formula & space group & system & experiment & functional & remark & result \\
\hline
rhombohedral In2PbFeCl6 & R-3 & - & - & DFT-PBEsol & - & V/N 27 A^3/atom \\
hexagonal TiAgGa & P6_3/mmc & under biaxial strain of +1.5% in the (0001) plane & - & DFT-r2SCAN & - & length of lattice vector a 4.491 angstrom; lattice constant c 5.711 angstrom; calculated density 7.508 g cm⁻³; average nearest-neighbor distance 2.680 angstrom; shortest Ag–neighbor distance in the first coordination shell 2.593 angstrom; longest Ag–neighbour distance in the first coordination sphere 2.960 angstrom \\
monoclinic BaSrCd4O6 & C2/m & same cell size and shape as BaSrCa4O6 & - & DFT-HSE06 & - & calculated minimum direct band gap 2.166 eV \\
monoclinic C2HgN2Se2 & C2/m & P = 1 GPa & - & DFT (LDA) & - & calculated minimum direct band gap 1.798 eV \\
chalcopyrite CuInTe2 & - & - & Poisson's ratio 0.313, longitudinal speed of sound 3.52 km/s (at room temperature, by ultrasonic pulse-echo, on a polycrystal), transverse speed of sound 1.85 km/s (at room temperature, by ultrasonic pulse-echo, on a polycrystal), Debye temperature 195 K (chalcopyrite) & DFT-r2SCAN & - & elastic constant C33 66.87 GPa; elastic constant C44 29.89 GPa; ν_VRH 0.306; longitudinal sound speed in the polycrystalline material 3.631 km/s; transverse elastic wave velocity in the polycrystal 1.920 km/s; ΘD (elastic) 204.9 K \\
alpha-NbO2 & I4_1/a & under biaxial strain of -0.5% in the (001) plane & unstrained NbO2 (I41/a): volume 11.71 Å³/atom (diffraction) & DFT-r2SCAN & - & V/N 12 A^3/atom \\
CaZrN2O8 & P-3 & - & - & DFT-HSE06 & - & calculated minimum direct band gap 5.012 eV; directionally averaged hole effective mass (harmonic mean) 1.754 mₑ \\
cubic PbO & F-43m & - & PbO (phase not stated): band gap 2.0 eV (indirect) & optB88-vdW & - & calculated bandgap 0.5 eV \\
orthorhombic Ga5Al3Bi8 & Amm2 & same cell size and shape as Ga5Al3Sb8 & - & DFT-r2SCAN & - & DOS within ~0.4 eV of EF 0.044 states/eV per atom \\
Rb2IrCl2Br4 & I4/mmm & on the lattice of Cs2IrCl2Br4 & - & DFT-PBEsol & doubtful: the smearing may have much effect on the result & net magnetization 0.1 Bohr magnetons per atom \\
orthorhombic Y8C2BiPb3 & Amm2 & - & - & PET-OMat-S (machine-learned potential) & - & V/N 27 A^3/atom \\
antifluorite Be2C & - & - & volume 6.77 Å³/atom (diffraction) & WC & - & V/N 7 A^3/atom \\
hexagonal Nb3Se4 & P6_3/m & - & volume 21.48 Å³/atom (diffraction) & PET-OMat-S (machine-learned potential) & - & V/N 22 A^3/atom \\
K2TiN2 & P-3m1 & - & - & HISS & - & calculated bandgap 0.0 eV \\
hexagonal WSSe & P-6m2 & under biaxial strain of +1% in the (0001) plane & - & rev-vdW-DF2 & - & electron band mass 0.43 mₑ \\
D022 VPt3 & I4/mmm & - & saturation moment per atom 0.025 μB (4.2 K, high-field magnetization to 150 kOe) & DFT-PBEsol & - & net magnetization 0.1 Bohr magnetons per atom \\
tetragonal VCrPt6 & P4/mmm & under biaxial strain of +1.5% in the (001) plane & - & MACE-MPA-0 (machine-learned potential) & - & strain-induced change in total energy 6.680 meV atom⁻¹; mean in-plane normal stress in the tension-positive convention 4.505 GPa \\
Ag10Au2In3Ga & Pmmm & on the lattice of Ag10Au2In3Bi & - & DFT-r2SCAN & - & average nearest-neighbor distance 2.947 angstrom; average distance from the Ga site to its 12 nearest neighbors 2.965 angstrom \\
trigonal Rb3Cs3Cd6AsP5 & P31m & -0.75% strain applied along the [1-100] axis & - & DFT-PBEsol & - & strain-induced change in total energy 0.408 meV atom⁻¹; uniaxial stress (tension positive) -0.557 GPa \\
rhombohedral CaSiF6 & R-3 & - & - & DFT-HSE06 & doubtful: it relaxed to a cell whose proportions differ from the given one's by over 8% & calculated minimum direct band gap 9.776 eV; directionally averaged hole effective mass (harmonic mean) 7.230 mₑ; median of the energy distribution of optical transitions 20.15 eV \\
monoclinic NiPd2Sn4 & Cm & -4.5% equibiaxial strain in (010), other strain components zero & - & DFT-HSE06 & - & calculated bandgap 0.0 eV \\
tetragonal Pb2Zn2SeTe3 & P-4m2 & P = 1.5 GPa & - & r2SCANh & - & calculated minimum direct band gap 1.457 eV; median of the energy distribution of optical transitions 4.092 eV \\
lonsdaleite (C) & - & - & volume 5.66 Å³/atom (diffraction) & DFT-HSE06 & - & V/N 6 A^3/atom \\
orthorhombic Ti3Co3RuAl & C222_1 & +6.75% [100]/[010] shear strain & - & DFT-PBEsol & - & DOS within ~0.4 eV of EF 0.801 states/eV per atom; electron spin polarization in an energy window around EF 17.51 %; maximum site-projected spin moment 0.653 μB; strain-induced change in total energy 17.25 meV atom⁻¹; shear stress τ 6.369 GPa \\